Within PET-MAD-S 1.6 (machine-learned potential), In2Sc3N5 [C2/m, No. 12] is found to have a shear modulus (Hill average) of 124.8 GPa, a Young's modulus (Hill average) of 307.4 GPa, a Poisson's ratio (Hill average) of 0.232, a longitudinal speed of sound in a polycrystal of 7.651 km/s, a transverse speed of sound in a polycrystal of 4.521 km/s and an elastic Debye temperature of 654.6 K.
Hf2Mo [P4/mmm] was studied in MACE-MPA-0 (machine-learned potential), where its shear modulus (Hill average) equals 36.56 GPa, its Young's modulus (Hill average) equals 99.98 GPa, its elastic constant C11 equals 188.7 GPa, its elastic constant C12 equals 104.5 GPa, its elastic constant C13 equals 96.20 GPa and its elastic constant C33 equals 165.0 GPa.
Within PET-OMAD-S+D3(BJ) (machine-learned potential), BaSeWO6 [P3, No. 143] is found to have a shear modulus (Hill average) of 21.87 GPa, a Young's modulus (Hill average) of 57.28 GPa, an elastic constant C11 of 107.3 GPa, an elastic constant C12 of 62.97 GPa, an elastic constant C13 of 36.11 GPa and an elastic constant C33 of 42.29 GPa.
Cd4MgSeTe4 [I-4m2, No. 119] was studied in PET-OMAD-S (machine-learned potential), where its shear modulus (Hill average) equals 12.57 GPa, its Young's modulus (Hill average) equals 34.16 GPa, its elastic constant C11 equals 61.74 GPa, its elastic constant C12 equals 24.28 GPa, its elastic constant C13 equals 35.27 GPa and its elastic constant C33 equals 49.80 GPa.
Ta2TiCo9 [P-3m1, No. 164] was studied in EAM (force field), where its shear modulus (Hill average) equals 72.04 GPa, its Young's modulus (Hill average) equals 192.4 GPa, its highest zone-centre vibration of the computed cell equals 340.6 cm⁻¹, its energy of mixing from TiCo3 and TaCo3 in the Pm-3m structure equals -0.545 meV/atom, its Poisson's ratio (Hill average) equals 0.335 and its longitudinal speed of sound in a polycrystal equals 5.277 km/s.
CaZn2Ge2 [C2/m] was studied in MACE-MPA-0 (machine-learned potential) (remark: doubtful), where its shear modulus (Hill average) equals 23.13 GPa, its Young's modulus (Hill average) equals 61.38 GPa, its Poisson's ratio (Hill average) equals 0.327, its longitudinal speed of sound in a polycrystal equals 4.101 km/s, its transverse speed of sound in a polycrystal equals 2.079 km/s and its elastic Debye temperature equals 257.2 K.
Within PET-OMat-S (machine-learned potential), Mo3Ni [Pm-3n, No. 223] is found to have a shear modulus (Hill average) of 84.99 GPa, a Young's modulus (Hill average) of 227.8 GPa, an elastic constant C11 of 395.5 GPa, an elastic constant C12 of 159.4 GPa, an elastic constant C44 of 68.05 GPa and a Poisson's ratio (Hill average) of 0.341.
K2AuBr3Cl [Amm2, No. 38] was studied in HSE06, where its shear modulus (Hill average) equals 5.92 GPa, its Young's modulus (Hill average) equals 15.10 GPa, its highest zone-centre vibration of the computed cell equals 236.9 cm⁻¹, its energy of mixing from K2AuBr4 and K2AuCl4 in the P4/mmm structure equals -0.196 meV/atom, its Poisson's ratio (Hill average) equals 0.277 and its longitudinal speed of sound in a polycrystal equals 2.240 km/s.
Within SevenNet-0 (machine-learned potential), Ti3Si3Mo2Ru4 [I4/mmm, No. 139] is found to have a shear modulus (Hill average) of 51.44 GPa, a Young's modulus (Hill average) of 143.4 GPa, a highest zone-centre vibration of the computed cell of 316.0 cm⁻¹, an energy of mixing from Ti3MoRu2 and Si3MoRu2 in the P4/mmm structure of -126.6 meV/atom, a Poisson's ratio (Hill average) of 0.394 and a longitudinal speed of sound in a polycrystal of 6.002 km/s.
L12 trititanium aluminide was studied in PET-OMAD-S (machine-learned potential), where its shear modulus (Hill average) equals 44.87 GPa, its Young's modulus (Hill average) equals 117.6 GPa, its energy relative to the P63/mmc structure equals 18.31 meV/atom, its Poisson's ratio (Hill average) equals 0.311, its longitudinal speed of sound in a polycrystal equals 6.097 km/s and its transverse speed of sound in a polycrystal equals 3.194 km/s. In experiments on Ti3Al (P63/mmc), the shear modulus is 59 GPa and the Poisson's ratio is 0.31 (polycrystal, 298 K). In experiments on Ti3Al (α2, P63/mmc), the Young's modulus is 145 GPa.
PbGeO4 [P21/c, No. 14] was studied in WC, where its shear modulus (Hill average) equals 76.21 GPa, its Young's modulus (Hill average) equals 199.5 GPa, its highest zone-centre vibration of the computed cell equals 674.1 cm⁻¹, its Poisson's ratio (Hill average) equals 0.309, its longitudinal speed of sound in a polycrystal equals 5.653 km/s and its transverse speed of sound in a polycrystal equals 2.974 km/s.
Within MACE-MPA-0 (machine-learned potential), La4Cu3Ge [Pmm2] is found to have a shear modulus (Hill average) of 9.89 GPa, a Young's modulus (Hill average) of 27.50 GPa, a highest zone-centre vibration of the computed cell of 147.8 cm⁻¹, a Poisson's ratio (Hill average) of 0.390, a longitudinal speed of sound in a polycrystal of 2.867 km/s and a transverse speed of sound in a polycrystal of 1.216 km/s.
TaV2W2Mo [Amm2, No. 38] was studied in PET-OMAD-S (machine-learned potential), where its shear modulus (Hill average) equals 73.97 GPa, its Young's modulus (Hill average) equals 200.2 GPa, its Poisson's ratio (Hill average) equals 0.353, its longitudinal speed of sound in a polycrystal equals 4.874 km/s, its transverse speed of sound in a polycrystal equals 2.323 km/s and its elastic Debye temperature equals 314.9 K.
SrCrF6 [P312] was studied in PET-OMat-S (machine-learned potential), where its shear modulus (Hill average) equals 13.87 GPa, its Young's modulus (Hill average) equals 36.29 GPa, its elastic constant C11 equals 39.15 GPa, its elastic constant C12 equals 19.95 GPa, its elastic constant C13 equals 28.28 GPa and its elastic constant C33 equals 70.53 GPa.
Within PET-MAD-S 1.6 (machine-learned potential), Cs2PdF3Cl [Amm2, No. 38] is found to have a shear modulus (Hill average) of 9.02 GPa, a Young's modulus (Hill average) of 23.32 GPa, a Poisson's ratio (Hill average) of 0.293, a longitudinal speed of sound in a polycrystal of 2.691 km/s, a transverse speed of sound in a polycrystal of 1.456 km/s and an elastic Debye temperature of 163.5 K.
Within Stillinger-Weber (force field), Cd3ZnSe4 [P-4m2, No. 115] is found to have a shear modulus (Hill average) of 30.17 GPa, a Young's modulus (Hill average) of 76.81 GPa, an elastic constant C11 of 104.0 GPa, an elastic constant C12 of 28.78 GPa, an elastic constant C13 of 38.67 GPa and an elastic constant C33 of 87.37 GPa.